HSE06 gives a neutral Sn-on-Si antisite (site 5 of 5) in SnSi11 [C222] (24-atom cell, Sn-rich) (remark: doubtful: it includes the strain energy of another functional's geometry) an energy of formation of 0.73 eV.
HSE06 gives the (001) surface plane of Pd$_{5}$S$_{2}$ [C2/c] (8.0 Å thick film) (remark: doubtful: it includes the strain energy of another functional's geometry) an E$_{surf}$ of 0.70 J m-2.
As measured, ZnS (F-43m) has a band gap of 3.7 eV (295 K, optical transmission). HSE06 gives zinc-blende ZnS [F$\bar{4}$3m] a calculated E$_{g}$ of 3.29 eV.
PBEsol gives a neutral N vacancy (next to 6 Nb) in Nb5WC2N4 [Imm2] (24-atom cell, from the pure elements) an energy of formation of 4.15 eV.
PBEsol predicts that the (10-10) surface of CaScSe2 [R-3m] (3.4 Å film) has an E$_{surf}$ of 1.00 J m-2.
AM05 predicts that Hf4Ti3C2N5 [R3m] has a N(E) within ~0.4 eV of E$_{F}$ of 0.313 states/eV per atom.
PBEsol predicts that La3FeAu [C2/m] has a net spin moment of 0.11 Bohr magnetons per atom.
HISS predicts that the (110) surface of KBaSb [F-43m] (14.4 Å film) has a calculated E$_{g}$ of 1.40 eV.
mTASK gives a Sb-on-N substitution (SbN) (3-fold site) in P$_{4}$N$_{6}$O [Pnnm] (1 of 24 replaced) a calculated widest band gap in the vicinity of the Fermi level of 4.210 eV and a calculated occupied-unoccupied gap of 4.210 eV.
HSE06 predicts that K$_{2}$HfH$_{6}$ [P$\bar{6}$2m] has an E$_{form}$ of -0.39 eV atom⁻¹.
SCAN+rVV10 gives the (11$\bar{2}$0) surface plane of Au$_{2}$GeSb [R$\bar{3}$m] (7.9 Å thick film) (remark: doubtful: it includes the strain energy of another functional's geometry) an E$_{surf}$ of 0.90 J m-2.
PBEsol gives the (100) face of NdRh2Ge2 [No. 139] (4.1 Å film) (remark: doubtful) a net spin moment of 0.71 Bohr magnetons per atom.
r²SCAN gives ScRuNiSi$_{2}$ [I$\bar{4}$m2] a unit cell dimension a of 3.859 Å, a unit cell dimension c of 9.810 Å, a crystal density of 5.931 g/cm^3, a ⟨d$_{NN}$⟩ of 2.444 Å and a min. internuclear distance of 2.312 Å.
Measurements on bulk SnS2 (CdI2 type, P-3m1) find a smallest direct gap of 2.88 eV (single crystal, forbidden direct transitions, optical absorption). HSE06+D3 predicts that a sheet of SnS2 [R-3m] (3 layers) has a calculated E$_{g}$ (direct) of 2.691 eV and a reciprocal of the direction-averaged inverse hole effective mass of 0.502 m0.
PBEsol gives Zr$_{3}$Pd$_{3}$PtAs$_{4}$ [Cm] an effective mass of electrons of 0.42 m0.
PBEsol gives Cs$_{3}$F$_{2}$Cl [P$\bar{3}$m1] a calculated E$_{g}$ (direct) of 4.989 eV.